PBE predicts that Sr2RuSnO6 (space group I4/m, tetragonal) (external pressure of 2.5 GPa) has a DOS within ~0.2 eV of EF of 0.487 states/eV per atom, an electron spin polarization in an energy window around EF of -99.88 % and a largest local magnetic moment (spin contribution) of 1.321 μ_B.
LDA gives AuGaS2 (space group P3m1, trigonal) (remark: doubtful) a DOS within ~0.2 eV of EF of 0.145 states/eV per atom.
PBEsol predicts that PdPb2 (space group I4/mcm) has a DOS within ~0.2 eV of EF of 0.490 states/eV per atom.
PBEsol predicts that Sr2HfRuO6 (space group P4/mmm, tetragonal) has a DOS within ~0.2 eV of EF of 0.440 states/eV per atom.
r2SCAN predicts that NbP (space group P-6m2) (-2.25% biaxial strain in the (10-10) plane, other dimensions held) has a DOS within ~0.2 eV of EF of 0.259 states/eV per atom, an average band velocity magnitude at EF of 3.532 10⁵ m/s, a strain energy per atom of 26.95 meV per atom and an average in-plane stress (tensile positive) of -12.14 GPa.
r2SCAN gives Ni2AlFe (space group P4/mmm, tetragonal) (with the lattice vectors of Ni2MnFe) a DOS within ~0.2 eV of EF of 0.541 states/eV per atom, an average band velocity magnitude at EF of 4.188 10⁵ m/s, an electron spin polarization in an energy window around EF of -40.74 % and a largest local magnetic moment (spin contribution) of 3.080 μ_B.
PBEsol gives CoNiGeSi (space group P21/m, monoclinic) ((001) biaxial strain, ε = -1.5%) (remark: doubtful: the average over energy may be far from the value at the Fermi level itself, and can even change the other way) a DOS within ~0.2 eV of EF of 0.378 states/eV per atom.
PBE gives ZrTi2N3 (space group Immm, orthorhombic) a DOS within ~0.2 eV of EF of 0.425 states/eV per atom.
PBE predicts that SnGe7 (space group Cm, monoclinic) ((001) biaxial strain, ε = -1%) has a DOS within ~0.2 eV of EF of 0.043 states/eV per atom, a strain energy per atom of 1.783 meV per atom and an average in-plane stress (tensile positive) of -1.137 GPa.
r2SCAN predicts that Al2PBr (space group R-3m) (at 2 GPa) has a DOS within ~0.2 eV of EF of 0.403 states/eV per atom.
optB86b-vdW predicts that VWGe2Si2 (space group P4/mmm, tetragonal) has a DOS within ~0.2 eV of EF of 0.363 states/eV per atom.
PBE gives La2PdCuSi4 (space group Amm2, orthorhombic) a DOS within ~0.2 eV of EF of 0.440 states/eV per atom.
LDA gives NaPd3 (space group I4/mmm) (+2% biaxial strain in the (001) plane) a DOS within ~0.2 eV of EF of 1.254 states/eV per atom and an average band velocity magnitude at EF of 1.879 10⁵ m/s.
r2SCAN gives Ni a DOS within ~0.2 eV of EF of 1.237 states/eV per atom, an average band velocity magnitude at EF of 3.529 10⁵ m/s, an electron spin polarization in an energy window around EF of -77.08 %, a shear modulus (VRH average) of 109.3 GPa, an aggregate Young's modulus Y (VRH) of 281.3 GPa and a stiffness matrix element C11 of 312.9 GPa. When Ni (Fm-3m) is measured, the shear modulus is 78 GPa (approximate), the Young's modulus is 207 GPa and the C11 is 254 GPa (single crystal, mean of published measurements).
PBE+rVV10L gives Co4HfZrSi4 (space group C2/m, monoclinic) ((001) plane strained biaxially by -2.4%, remaining dimensions unchanged) a DOS within ~0.2 eV of EF of 0.487 states/eV per atom.
PBEsol predicts that Y2MnCoO6 (space group P-6m2, hexagonal) ((11-20) plane strained biaxially by +2%, remaining dimensions unchanged) (remark: not the ground state) has a DOS within ~0.2 eV of EF of 0.453 states/eV per atom, an electron spin polarization in an energy window around EF of -68.53 %, a largest local magnetic moment (spin contribution) of 3.062 μ_B, a strain energy per atom of 11.60 meV per atom and an average in-plane stress (tensile positive) of 7.412 GPa.
PBEsol gives Sn3Si (space group P3m1, trigonal) a DOS within ~0.2 eV of EF of 0.099 states/eV per atom.
PBE predicts that NiCu4Al2 (space group R3m, rhombohedral) ((0001) biaxial strain, ε = +0.75%) has a DOS within ~0.2 eV of EF of 0.391 states/eV per atom, a strain energy per atom of 0.919 meV per atom and an average in-plane stress (tensile positive) of 1.646 GPa.
r2SCAN gives InPtAgGa (space group F-43m, cubic) (with the lattice vectors of MgPtAgGa) a DOS within ~0.2 eV of EF of 0.305 states/eV per atom and an average band velocity magnitude at EF of 7.815 10⁵ m/s.
WC predicts that antifluorite Mg2Sn (space group Fm-3m) (remark: doubtful) has a DOS within ~0.2 eV of EF of 0.074 states/eV per atom.
LDA gives Ni3RhAl4 (space group Im-3m, cubic) a DOS within ~0.2 eV of EF of 0.546 states/eV per atom.
PBE predicts that a sheet of HfSnS2Se2 has a DOS within ~0.2 eV of EF of 0.164 states/eV per atom.
rev-vdW-DF2 gives Ni2OSCl2 (space group Pmm2, orthorhombic) a DOS within ~0.2 eV of EF of 0.464 states/eV per atom, an electron spin polarization in an energy window around EF of 30.15 % and a largest local magnetic moment (spin contribution) of 0.351 μ_B.
LDA predicts that NbN (space group Fm-3m, cubic) has a DOS within ~0.2 eV of EF of 0.492 states/eV per atom.
WC predicts that ScMnCo (space group Imma) (remark: not the ground state) has a DOS within ~0.2 eV of EF of 0.919 states/eV per atom, an electron spin polarization in an energy window around EF of 4.67 % and a largest local magnetic moment (spin contribution) of 0.997 μ_B.
LDA+SOC predicts that Pt3SSe5 (space group P3m1, trigonal) ((0001) biaxial strain, ε = +3%) has a DOS within ~0.2 eV of EF of 0.232 states/eV per atom.
PBEsol gives PdCoOSe (space group R3m, rhombohedral) (uniaxial strain ∥ [0001]: -0.75%) a DOS within ~0.2 eV of EF of 0.677 states/eV per atom, an average band velocity magnitude at EF of 2.065 10⁵ m/s, a strain energy per atom of 0.570 meV per atom and a uniaxial tensile stress (negative in compression) of -2.182 GPa.
PBE predicts that Ga2Al2N3As (space group P3m1) (-2% uniaxial strain along [11-20]) has a DOS within ~0.2 eV of EF of 0.177 states/eV per atom, a strain energy per atom of 2.778 meV per atom and a uniaxial tensile stress (negative in compression) of -2.963 GPa.
PBE predicts that Cu (space group Fm-3m) has a DOS within ~0.2 eV of EF of 0.304 states/eV per atom and an average band velocity magnitude at EF of 10.89 10⁵ m/s.
r2SCAN+D4 gives Al2Se2Te (space group R3m) (on the lattice of Ga2Se2Te) a DOS within ~0.2 eV of EF of 0.183 states/eV per atom.
LAK gives YGaN2 (space group P4/mmm, tetragonal) (remark: doubtful) a DOS within ~0.2 eV of EF of 0.081 states/eV per atom.
PBE gives TiFeCoPt (space group P4mm, tetragonal) a DOS within ~0.2 eV of EF of 0.919 states/eV per atom, an average band velocity magnitude at EF of 2.112 10⁵ m/s, an electron spin polarization in an energy window around EF of -69.14 % and a largest local magnetic moment (spin contribution) of 2.220 μ_B.